K2SiN2 (#122) / r2SCAN meta-GGA / volume 14 Å^3/atom
TmTe5 (#63) / rev-vdW-DF2 / volume 35 Å^3/atom
covellite CuS (P63/mmc) / r2SCAN+rVV10 / volume 17 Å^3/atom [experiment: volume 17.04 Å³/atom (diffraction)]
C15 CaNi2 (Fd-3m) / r2SCAN meta-GGA / volume 15 Å^3/atom
MnP-type zirconium monotelluride (#62) / r2SCAN+rVV10 / volume 24 Å^3/atom [experiment: volume 24.20 Å³/atom (293 K, diffraction)]
Sc3Ni4Ge4 (Immm) / r2SCAN meta-GGA / volume 15 Å^3/atom
Sr5P2O2 (P4/mmm) / r2SCAN+rVV10 / volume 25 Å^3/atom
alpha-sodium aluminum hydride / r2SCAN meta-GGA / volume 11 Å^3/atom [experiment: volume 11.92 Å³/atom (diffraction)]